DFT results

[DFT-PBE] AlHf₂VO₈ [I4̄, #82]: mean atomic volume = 10.4 Å3/atom
[PBE+D3(BJ)] AgGaCl₄ [C2/m, #12]: ρ = 3.843 g/cm^3, mean nearest-neighbour (NN) spacing = 2.430 Å, unit-cell parameter a = 11.77 Å, b = 3.602 Å, c = 6.729 Å, β (conventional cell) = 104.7 deg
[DFT-PBE] PbGe₂SiO₈ [P2, #3]: CBM effective mass = 0.17 m_e
[TPSS] ScNbMo₂Fe₂ [Imm2, #44], +0.5% axial strain in the [010] direction: calculated bandgap energy = 0.00 eV
[DFT-PBE] Tl₂PbSnI₆ [P4/mmm, #123]: hole conductivity effective mass (directional harmonic mean) = 0.084 m_e
[RPBE] tetragonal MoGe₂: mean atomic volume = 15.6 Å3/atom [experiment: MoGe2 (Pnma): volume 15.65 Å³/atom (diffraction)]
[DFT-r2SCAN] Cr₃NiPb₄ [P3̄m1, #164]: magnetic moment = 1.39 μB/atom
[EAM (force field)] CuZr₂ [I4/mmm, #139] (remark: doubtful: it relaxed to a cell whose proportions differ from the given one's by over 8%): mean atomic volume = 18.4 Å3/atom [experiment: volume 19.33 Å³/atom (diffraction)]
[PET-OMAD-S (machine-learned potential)] CsAsF₆ [R3̄, #148], in the unit cell of CsSbF₆ (remark: without LO-TO splitting): maximum zone-center phonon frequency (no LO-TO splitting) = 660 cm⁻¹
[DFT-PBE] cubic LuH₂, (111) plane strained biaxially by -0.5%: mean atomic volume = 10.4 Å3/atom [experiment: unstrained LuH2 (Fm-3m): volume 10.62 Å³/atom (diffraction)]
[DFT-HSE06] As₂SeS₂, 2D slab, strained -1% along both in-plane axes: ionization potential = 6.29 eV
[PET-OMat-S (machine-learned potential)] CuCo [P3̄m1, #164]: incompressibility = 165 GPa